TiSnPb2O6 in Fm-3m, under 3 GPa
functional: r2SCAN+SOC
volume: 12.6 Å³ per atom

Al2BiLaO6 in P4_2/mcm, under biaxial strain of -3% in the (001) plane
functional: r2SCAN meta-GGA
strain normal to the (001) plane: 2.740 %

V3Ag2Li4F18 in C2/m
functional: PBE+U
energy of formation: -2.85 eV per atom

Ag in Im-3m
functional: SCAN
volume: 17.1 Å³ per atom
measured: Ag (Fm-3m): volume = 16.87 Å³/atom (diffraction)

Ga5InPAs5 in P3m1
functional: r2SCAN meta-GGA
remark: doubtful: it includes the strain energy of another functional's geometry
energy of formation: -0.43 eV per atom

SnCaO2I2 in P4mm, under 2 GPa
functional: DFT-LDA
calculated band gap: 0.00 eV

marcasite CrSb2
functional: GGA-PBEsol
remark: not the ground state
density of states within about 0.2 eV of the Fermi level: 0.554 states/eV per atom
spin polarisation near the Fermi level: -92.56 %
largest spin moment on one atom: 2.012 μB
measured: ordered moment = 1.94 μB (for Cr, by neutron diffraction)

Sc4InN5 in R-3m
functional: GGA-PBE
lowest optical phonon at the zone centre (negative if imaginary): 94.51 cm⁻¹